Calculations on Sr2Rh3Sb4 [Fmmm] with r2SCAN meta-GGA yield a unit-cell edge length a of 6.004 Å, a b-axis lattice constant of 10.64 Å, a length of lattice vector c of 13.50 Å, a mass density of 7.477 g/cm3, a mean distance to the closest neighbouring atom of 2.815 Å and a smallest interatomic separation of 2.623 Å.
With DFT (PBEsol), we obtain for a neutral Zr interstitial (Zr_i) in Zr6MnIn2 [P-62m] (27-atom simulation cell) a near-Fermi-level density of states (DOS, window half-width ≈ 0.4 eV) of 1.006 states/eV per atom.
With DFT (PBEsol), we obtain for AgLiCdSiSeS3 [P1] an optical transition energy (median) of 5.526 eV and a mixing enthalpy with respect to I-4 AgLiCdSiS4 and I-4 AgLiCdSiSe4 of 2.059 meV/atom.
Calculations on substitutional Cd on the Zn site (Cd_Zn) (site 2 of 3) in Y2AgZn4Al3 [C222] (1 in every 12 substituted) with BEEF-vdW (remark: doubtful) yield a near-Fermi-level density of states (DOS, window half-width ≈ 0.4 eV) of 0.397 states/eV per atom.
With MEAM (force field), we obtain for a (001)-oriented Pt2Cu surface [Cmcm] (3.9 Å thin film) a surface energy of 2.05 J m-2.
Calculations on ZrTa3Al2C2 [P3m1] with HISS yield a near-Fermi-level density of states (DOS, window half-width ≈ 0.2 eV) of 0.270 states/eV per atom.
Calculations on substitutional Li on the Ga site (Li_Ga) (next to 6 Ga and 6 Ta) in Ta3MoGa2C2 [P3m1] (1 in every 8 substituted) with r2SCAN meta-GGA yield a unit-cell edge length a of 3.099 Å, a length of lattice vector c of 13.44 Å, a mean distance between the dopant and its 12 nearest neighbours of 2.967 Å and a relative change in volume per atom of 0.069 %.
With rVV10, we obtain for Ga substituting for Sn in TlSnCl3 [R-3] (1 in 6) a total magnetic moment per cell of 1 Bohr magnetons and a maximum local spin moment of 0.331 Bohr magnetons.
With r2SCAN meta-GGA, we obtain for Y6Pb3GeSi4 [P1] a mass density of 6.636 g/cm3, a mean distance to the closest neighbouring atom of 2.706 Å, a unit-cell edge length a of 5.954 Å, a b-axis lattice constant of 7.681 Å, a length of lattice vector c of 8.449 Å and a mean Ge–neighbor distance (9 nearest neighbors) of 3.095 Å.
With HSE12s, we obtain for the (110) surface of PtPd5Ag4 [P4/mmm] (7.9 Å film) (remark: doubtful: it includes the strain energy of another functional's geometry) a surface energy of 1.15 J m-2.
With r2SCAN meta-GGA, we obtain for LaMn3Ge2 [P6_3/mmc] (remark: doubtful) a Voigt–Reuss–Hill shear modulus of 28.31 GPa, a Young's modulus (Voigt–Reuss–Hill average) of 74.22 GPa, an elastic stiffness coefficient c11 of 112.5 GPa, an elastic stiffness coefficient c12 of 74.26 GPa, an elastic stiffness coefficient c13 of 25.05 GPa and an elastic stiffness coefficient c33 of 120.4 GPa.
Calculations on MoPt2Se5Te [Cm] with rev-vdW-DF2 yield an average volume per atom of 22.9 Å³ per atom.
Calculations on substitutional Ge on the P site (Ge_P) (site 1 of 2) in In2Al2NP3 [Pmm2] (1 in every 12 substituted) with HSE06 hybrid DFT yield a calculated E_LUMO − E_HOMO of 0.000 eV.
With PBEsol+SOC, we obtain for a neutral Pt vacancy in ZrPtIn [F-43m] (24-atom cell) a near-Fermi-level density of states (DOS, window half-width ≈ 0.4 eV) of 1.045 states/eV per atom.
With RS-DDH, we obtain for germanium nitride [I4_1/amd] a calculated largest gap near EF of 3.582 eV and a calculated E_LUMO − E_HOMO of 3.582 eV.
Calculations on the (110) surface of Pt [Fm-3m] (9.7 Å film) with r²SCAN+SOC yield a calculated energy gap of 0.00 eV. When bulk Pt (Fm-3m) is measured, the band gap is 0 eV (a metal, no gap).
Calculations on a (10-10)-oriented MgZnSSe surface [P6_3mc] (3.5 Å thin film) with N12-SX yield a conduction band minimum below the vacuum level of 2.49 eV.
With r²SCAN+SOC, we obtain for substitutional Si on the Ga site (Si_Ga) in Ba2Au6ZnGa [R-3m] (1 in every 4 substituted) (remark: doubtful: it includes the strain energy of another functional's geometry) a ΔE_sub of 0.00 eV.
Calculations on V2Al3 [P4132] with PET-OMat-S (machine-learned potential) yield a longitudinal acoustic velocity (polycrystalline average) of 7.206 km/s, a transverse elastic wave velocity in the polycrystal of 3.949 km/s and an elastic-constant Debye temperature TD of 532.5 K.
Calculations on a (11-20)-oriented MgScPd4Sn2 surface [R-3m] (11.4 Å thin film) with DFT (PBEsol) yield a surface energy of 1.15 J m-2.
With MACE-MPA-0 (machine-learned potential), we obtain for Ti2PtNiAl2 [P-6m2] a wavenumber of the lowest-lying optical phonon at the Brillouin zone centre (negative if imaginary) of 70.04 cm^-1.
Calculations on the (100) surface of Ga2I3 [P21/c] (12.8 Å film) with r2SCAN meta-GGA (remark: doubtful: it includes the strain energy of another functional's geometry) yield a surface energy of 0.08 J m-2.
With DFT (PBEsol), we obtain for Sn5GeSi2C4 [P1] an average volume per atom of 18.3 Å³ per atom.
With MEAM (force field), we obtain for Mn4Fe8CoNi [C2] an incompressibility of 164 GPa.